First-principles data

Q: What does DFT (PBE) give for a neutral Ta vacancy (site 1 of 3) in Ta5MoN6 [P-31m] (36-atom cell, from the pure elements)?
A: The E_form is 1.68 eV.

Task: estimate the PBE+D3 result for chalcopyrite SnMgAs₂ (1 1 0) [I4̄2d, no. 122] (10.8 Å film).
Answer: IP 5.14 eV

Q: What does DFT (PBE) give for α-tin monosulfide (0 1 0) [Pnma, no. 62] (8.1 Å film)?
A: The mean NN distance is 2.561 angstrom, the film thickness measured between the outermost atomic centers is 5.931 angstrom and the smallest interatomic separation is 2.520 angstrom.

Q: What does PET-MAD-S 1.6 (machine-learned potential) give for ZnInAlS4 [R3m]?
A: The G_VRH is 24.93 GPa, the VRH-averaged elastic modulus E is 67.79 GPa, the second-order elastic constant C11 is 115.2 GPa, the second-order elastic constant C12 is 67.69 GPa, the second-order elastic constant C13 is 65.28 GPa and the second-order elastic constant C33 is 100.5 GPa.

Task: estimate the r2SCAN meta-GGA result for triclinic Ga₂InAl₅P₆As₂ [P1, no. 1].
Answer: average distance between Al and its 4 nearest neighbours 2.396 angstrom

Task: estimate the DFT (PBEsol) result for orthorhombic lanthanum orthoantimonate (LaSbO₄) [Cmc2₁, no. 36].
Answer: m_e* 0.53 m0

Task: estimate the optB88-vdW result for a sheet of Hf2ZrSe3Te3 [Cm] (2 layers).
Answer: work function Φ 5.15 eV

Task: estimate the DFT (PBEsol) result for alpha-cristobalite silica (0 0 1) (8.8 Å film).
Answer: γ_surf 2.06 J/m^2
In experiments on SiO2 (amorphous), the mean surface energy is 0.259 J/m² (296 K, heat of solution).

Task: estimate the DFT (PBE) result for a neutral missing O atom (next to 1 Ge) in monoclinic Hf₂GeSiO₈ [C2, no. 5] (24-atom cell) (remark: doubtful: it relaxed to a cell whose proportions differ from the given one's by over 8%).
Answer: calculated largest energy gap near the Fermi level 3.090 eV and calculated HOMO-LUMO gap 3.090 eV

Task: estimate the PBE+D3(BJ) result for an atomically thin sheet of monoclinic sodium tetrachlorobismuthate (NaBiCl₄) [C2/m, no. 12] (2 layers).
Answer: IP 7.55 eV

Q: What does MACE-MPA-0 (machine-learned potential) give for hexagonal tantalum nitride (TaN) [P6̄2m, no. 189]?
A: The mean atomic volume is 11.2 Å³ per atom.
In experiments on it, the volume is 11.34 Å³/atom (diffraction).

Task: estimate the SCAN result for a neutral missing N atom (next to 4 In and 2 Sc) in monoclinic In₂Sc₃N₅ [C2/m, no. 12] (30-atom cell).
Answer: calculated largest energy gap near the Fermi level 0.866 eV and calculated HOMO-LUMO gap 0.000 eV

Q: What does RPBE give for B1 cadmium oxide (0 0 1) (9.4 Å film) (remark: doubtful)?
A: The work function Φ is 4.74 eV.

Task: estimate the DFT (PBE) result for SnSi5 [P3m1].
Answer: bulk elastic modulus 75 GPa

Task: estimate the r2SCAN meta-GGA result for cubic KCsS (1 1 0) [F4̄3m, no. 216] (5.5 Å film).
Answer: electron affinity 0.90 eV

Task: estimate the DFT (PBE) result for the (110) surface of ZnSnSb2 [I-42d] (9.0 Å film).
Answer: mean NN distance 2.714 angstrom, film thickness measured between the outermost atomic centers 7.383 angstrom and smallest interatomic separation 2.643 angstrom

Task: estimate the DFT-LDA result for CsCl-type FeCo (1 1 0) (9.9 Å film).
Answer: near-Fermi-level density of states (DOS, window half-width ≈ 0.2 eV) 0.710 states/eV per atom, DOS spin polarization near E_F -58.30 % and highest spin moment of any atom 2.796 μ_B

Task: estimate the DFT-LDA result for an atomically thin sheet of rhombohedral TiHf₂Se₆ [R3̄, no. 148] (1 layer) (remark: doubtful).
Answer: work function Φ 5.49 eV

Task: estimate the MACE-MPA-0 (machine-learned potential) result for trigonal Hg₂CdS₃ (112̄0) [P3m1, no. 156] (4.2 Å film).
Answer: γ_surf 0.16 J/m^2

Task: estimate the DFT (PBEsol) result for cubic In₄Sb₃As [P4̄3m, no. 215].
Answer: ΔE_f -0.09 eV/atom

Task: estimate the SevenNet-l3i5 (machine-learned potential) result for monoclinic CoIrSi₂ (0 0 1) [P2₁, no. 4] (9.2 Å film).
Answer: γ_surf 1.16 J/m^2

Task: estimate the PBE0@PBE result for orthorhombic Zn₂SSe [Pmc2₁, no. 26].
Answer: calculated band gap 3.59 eV

Q: What does r2SCAN meta-GGA give for monoclinic LiAsSe₂ (1 1 0) [C2/m, no. 12] (5.4 Å film)?
A: The γ_surf is 0.13 J/m^2.

Q: What does DFT (PBE) give for a N atom occupying an O lattice site (site 4 of 4) in monoclinic WTiBi₂O₈ [C2, no. 5] (12.5% N)?
A: The calculated largest energy gap near the Fermi level is 1.169 eV and the calculated HOMO-LUMO gap is 0.671 eV.

Task: estimate the r2SCAN+D3(BJ) result for an atomically thin sheet of monoclinic Sn₂SSe₂Te [Pm, no. 6] (1 layer).
Answer: calculated band gap 0.27 eV

Task: estimate the MACE-MPA-0 (machine-learned potential) result for rhombohedral PdRuSi₄ [R3̄m, no. 166].
Answer: ΔE_f -0.27 eV/atom

Task: estimate the PET-MAD-S 1.6 (machine-learned potential) result for tetragonal In₃P₂As [I4/mmm, no. 139] (remark: without LO-TO splitting).
Answer: highest Γ-point phonon frequency 246 1/cm

Q: What does PBE+D3(BJ) give for HfZrTiSe6 [Cm]?
A: The average interlayer spacing is 5.973 angstrom.

Task: estimate the DFT (PBEsol) result for tetragonal Ag₂KAsO₄ [I4̄2m, no. 121].
Answer: ΔE_f -1.01 eV/atom

Q: What does DFT (PBEsol) give for a (001) surface slab of rubidium bromide (RbBr) (about 10 Å thick, with Ag for the outermost Rb)?
A: The electron affinity is 5.49 eV.

Q: What does DFT (PBEsol) give for the (1 0 1) face of tetragonal dinickel boride (Ni₂B) [I4/mcm, no. 140] (4.8 Å film)?
A: The work function Φ is 5.07 eV.

Task: estimate the PW91 result for tetragonal Sn₂Hf₄SiGeO₁₆ [P4̄m2, no. 115] (remark: doubtful: it includes the strain energy of another functional's geometry).
Answer: ΔE_f -2.68 eV/atom